[r2SCAN+rVV10] VCsTe2 (space group No. 93): theoretical density = 4.76 g/cm³, energy relative to competing phases = 73 meV per atom, cohesive energy = 3.48 eV per atom, Fermi-level density of states = 0.27 per eV per atom
[r2SCAN+D4] SeOBr2 (space group Pmn21): total magnetic moment per atom = 0.0 μ_B/atom
[GGA-PBE] TiNiAs (space group Pnma): theoretical density = 7.23 g/cm³, cohesive energy = 5.11 eV per atom, Fermi-level density of states = 0.76 per eV per atom
[r2SCAN+rVV10] TlKO (space group No. 12): volume = 23 Å^3/atom; vs measured: volume = 23.41 Å³/atom (diffraction)
[GGA-PBE] half-Heusler RuZrTe: volume = 21 Å^3/atom
[GGA-PBE] BC8N (space group No. 160): volume = 6 Å^3/atom
[HSE06] Ag2HgBr4 (space group Fd-3m): calculated band gap E_g = 1.6 eV
[r²SCAN] Mg4KP3 (space group No. 166): theoretical density = 2.05 g/cm³, energy relative to competing phases = 26 meV per atom, cohesive energy = 3.02 eV per atom
[r2SCAN+rVV10] AlRbC (space group No. 12): theoretical density = 2.96 g/cm³, energy relative to competing phases = 462 meV per atom, cohesive energy = 3.77 eV per atom
[HSE06] B1 yttrium nitride: calculated minimum direct band gap = 1.54 eV, theoretical density = 5.87 g/cm³, energy relative to competing phases = -1806 meV per atom; vs measured: smallest direct gap = 1.45 eV (powder, optical absorption edge), density = 5.89 g/cm³ (X-ray density)
[r2SCAN+D4] bismuth chloride (space group No. 29): calculated minimum direct band gap = 3.20 eV
[r2SCAN+U] Na2Co(SeO4)2·2H2O (space group P-1): current spin polarization along the optimal direction = 0.0 %, largest altermagnetic splitting between spin-up and spin-down bands = 0.00 eV, average altermagnetic spin splitting = 0.000 eV
[r²SCAN] CoRb2H5 (space group No. 42): ΔH_f = -0.1 eV per atom
[GGA-PBE] molybdenum disulfide (space group No. 8): volume = 22 Å^3/atom; vs measured: MoS2 (R3m): volume = 17.61 Å³/atom (diffraction)
[GGA-PBE] TiCu3LiSe4 (space group No. 215): volume = 21 Å^3/atom
[r2SCAN+rVV10] KBeGaAs2 (space group I-4m2): total magnetic moment per atom = 0.0 μ_B/atom